Ac1 Cs1 F4 (space group P4/mmm) | PBEsol+SOC | volume: 20.5 Å³ per atom
Ag2ZnIn (space group I-4m2) | MACE-MPA-0 (machine-learned potential) | volume: 18.5 Å³ per atom
cubic perovskite strontium ferrate(IV), +4.5% uniaxial strain along [001] | LDA+U | volume: 11.1 Å³ per atom
Ta2 W3 Zr1 (space group P2/m) | r²SCAN+SOC | volume: 17.3 Å³ per atom
Cd2 Pb1 S2 Se1 (space group Cmc2_1) | HSE06 | volume: 29.4 Å³ per atom
BeO (space group P42/mnm), -1% biaxial strain in the (110) plane | PET-OMat-S (machine-learned potential) | volume: 7.2 Å³ per atom; vs measured: unstrained BeO (P42/mnm): volume = 6.97 Å³/atom (diffraction)
Al2 As5 B2 In1 (space group Cm) | r²SCANh | volume: 19.7 Å³ per atom
Ga2 Pd1 Y3 (space group P4/mmm) | mBEEF | volume: 22.4 Å³ per atom